Simulation summary

| crystal | symmetry | case | method | volume [Å^3/atom] | experimental value |
|---|---|---|---|---|---|
| indium monotelluride | R3m, rhombohedral | - | PBE+D3(BJ) | 35.3 | InTe (Fm-3m): volume 29.22 Å³/atom (diffraction) |
| rutile tin dioxide | P4_2/mnm, tetragonal | -3% uniaxial strain parallel to [001] | rigid-ion Morse (force field) | 11.8 | unstrained SnO2 (P42/mnm): volume 11.97 Å³/atom (diffraction) |
| calcium sulfate | F-43m, cubic | -2% uniaxial strain parallel to [111] | RPBE | 26.4 | unstrained CaSO4 (Cmcm): volume 12.76 Å³/atom (diffraction) |
| defect chalcopyrite zinc indium telluride | - | biaxially strained by -1.6% in the (001) plane | GGA-PBE | 34.6 | - |